Calculated properties

tetragonal Sn2CGe (P-4m2), at 2 GPa; PBE+D3(BJ)+SOC; electronic density of states near the Fermi level (within about 0.2 eV): 0.160 states/eV per atom; average Fermi velocity: 3.693 10⁵ m/s
rhombohedral TiTa3NbC5 (R3m), -3% strain along [0001], no Poisson relaxation; RPBE; electronic density of states near the Fermi level (within about 0.2 eV): 0.274 states/eV per atom
orthorhombic Nb2Al2CN3 (Cmmm), constrained to the Nb2V2CN3 lattice; DFT-r2SCAN; electronic density of states near the Fermi level (within about 0.2 eV): 0.254 states/eV per atom
rhombohedral VNbSiN (R3m); DFT-PBEsol; electronic density of states near the Fermi level (within about 0.2 eV): 0.905 states/eV per atom; average Fermi velocity: 3.089 10⁵ m/s
trigonal InGaBAs3 (P3m1), constrained to the InGaBP3 lattice; DFT-PBEsol; electronic density of states near the Fermi level (within about 0.2 eV): 0.078 states/eV per atom
NiAl (R-3m); DFT-PBEsol; electronic density of states near the Fermi level (within about 0.2 eV): 0.388 states/eV per atom; average Fermi velocity: 6.390 10⁵ m/s; shear modulus (VRH average): 66.85 GPa; Young's modulus E in the Hill approximation: 175.5 GPa; elastic tensor component C11: 241.1 GPa; elastic tensor component C12: 106.7 GPa; vs experiment: NiAl (Pm-3m): shear modulus = 70 GPa (single crystal, aggregate average of measured single-crystal constants); NiAl (B2, Pm-3m): Young's modulus = 184 GPa (298 K)
ZrTiN2 (P4/mmm); PW91; electronic density of states near the Fermi level (within about 0.2 eV): 0.428 states/eV per atom; average Fermi velocity: 7.100 10⁵ m/s
orthorhombic Ag5PdSn2 (Pmm2); DFT-PBEsol; electronic density of states near the Fermi level (within about 0.2 eV): 0.288 states/eV per atom
rhombohedral AuIn (R-3m); r²SCAN+rVV10 (remark: doubtful: it relaxed to a cell whose proportions differ from the given one's by over 8%); electronic density of states near the Fermi level (within about 0.2 eV): 0.340 states/eV per atom; average Fermi velocity: 13.53 10⁵ m/s
Ta3WC4 (C2/m); DFT-PBEsol; electronic density of states near the Fermi level (within about 0.2 eV): 0.326 states/eV per atom
rhombohedral Cr2Te3 (R-3); DFT-PBEsol; electronic density of states near the Fermi level (within about 0.2 eV): 0.304 states/eV per atom; spin polarisation of the electronic states near the Fermi level: 47.65 %; largest on-site spin moment: 2.628 Bohr magnetons; vs experiment: Cr2Te3 (P-31c): ordered moment = 2.1 μB (for Cr, neutron diffraction)
rhombohedral Mn2CoNiSb2 (R3m); PW91 (remark: doubtful: the average over energy may be far from the value at the Fermi level itself, and can even change the other way); electronic density of states near the Fermi level (within about 0.2 eV): 0.435 states/eV per atom; spin polarisation of the electronic states near the Fermi level: 76.00 %
cubic LuIn3 (Pm-3m); DFT-PBEsol; electronic density of states near the Fermi level (within about 0.2 eV): 0.417 states/eV per atom; shear modulus (VRH average): 28.38 GPa; Young's modulus E in the Hill approximation: 74.15 GPa; elastic tensor component C11: 98.27 GPa; elastic tensor component C12: 46.50 GPa; elastic tensor component C44: 30.19 GPa
hexagonal TiNbCo6 (P-6m2); DFT-PBEsol (remark: doubtful); electronic density of states near the Fermi level (within about 0.2 eV): 1.321 states/eV per atom; largest on-site spin moment: 0.920 Bohr magnetons
hcp Zr, biaxial ε_∥ = +3%, (10-10) plane; PW91+SOC; electronic density of states near the Fermi level (within about 0.2 eV): 1.164 states/eV per atom
hexagonal Co2AgAl (P-6m2); WC; electronic density of states near the Fermi level (within about 0.2 eV): 1.208 states/eV per atom; average Fermi velocity: 2.188 10⁵ m/s; spin polarisation of the electronic states near the Fermi level: -54.89 %; largest on-site spin moment: 1.052 Bohr magnetons